Calculated properties

alpha-PtTi, fixed MoPt cell
functional: GGA-PBEsol
density of states within about 0.2 eV of the Fermi level: 0.981 states/eV per atom
mean Fermi velocity: 3.362 10⁵ m/s
Drude plasma energy (mean over directions): 5.073 eV
resistivity times mean free path, ρλ (mean over directions): 8.474 10⁻¹⁶ Ω m²

ordered Sc₀.₅Al₀.₅N (space group P3m1), -4.5% biaxial strain parallel to (0001)
functional: LAK
computed smallest direct gap: 3.229 eV

alpha-AlLiO₂, +1.6% biaxial strain parallel to (112̄0)
functional: GW (G0W0@PBE)
computed smallest direct gap: 8.945 eV

CuInS₂ (space group P3m1)
functional: PET-OMAD-S (machine-learned potential)
volume: 18.9 Å³ per atom
expt.: CuInS2 (I-42d): volume 21.04 Å³/atom (diffraction)

Al₃As₂P (space group P3m1), +2% biaxial strain parallel to (101̄0)
functional: GGA-PBEsol
mean electron mass: 0.33 electron masses

ordered Ta₀.₅Nb₀.₅C (space group P4/mmm)
functional: r²SCAN
volume: 11.2 Å³ per atom

MoRhTaW (space group F4̄3m)
functional: GGA-PBEsol
elastic constant C44: 116.0 GPa
Poisson's ratio (Hill average): 0.363
longitudinal speed of sound in a polycrystal: 5.053 km/s
transverse speed of sound in a polycrystal: 2.344 km/s
elastic Debye temperature: 315.0 K

Ag₃Pb (space group Pm3̄m)
functional: GGA-PBEsol
bulk modulus: 87 GPa

wurtzite BeO, (0001) plane strained biaxially by -1.5%, remaining dimensions unchanged
functional: GW (G0W0@PBEsol)
computed smallest direct gap: 10.74 eV
expt.: unstrained BeO (P63mc): band gap 10.6 eV

rock-salt CsH (space group Fm3̄m)
functional: GGA-PBEsol
volume: 30.7 Å³ per atom
expt.: volume 32.40 Å³/atom (diffraction)

ordered In₀.₅Ga₀.₂₅Al₀.₂₅N (space group P4̄2m)
functional: PET-OMAD-S (machine-learned potential)
bulk modulus: 158 GPa

ordered Sc₀.₅Ga₀.₅N (space group R3m)
functional: rSCAN
hole mass (harmonic mean over directions): 0.828 m_e

AlB2-type B₂Ta (space group P6/mmm), -3% biaxial strain parallel to (112̄0)
functional: r²SCAN
lowest optical phonon at the zone centre (negative if imaginary): 390.1 cm⁻¹
electron-phonon coupling constant λ: 1.002
electrons' mean free path at 300 K: 6.990 nm

rock-salt RbBr (space group Fm-3m), at 1.5 GPa
functional: PET-OMAD-S (machine-learned potential)
remark: without LO-TO splitting
top optical phonon: 104 cm⁻¹
expt.: RbBr (Fm-3m): highest zone-centre phonon 88 cm⁻¹ (film, far-infrared transmission)

zinc-blende AlAs (space group F4̄3m)
functional: GGA-PBEsol
density: 3.691 g/cm³
mean distance to the nearest neighbour: 2.460 Å
lattice constant a: 5.681 Å
mean distance from the As site to its 4 nearest neighbours: 2.460 Å
expt.: density 3.76 g/cm³ (zincblende), a = 5.66 Å (cubic, single crystal, 300 K)

LiBaBi (space group P63/mmc)
functional: GGA-PBEsol
volume: 32.1 Å³ per atom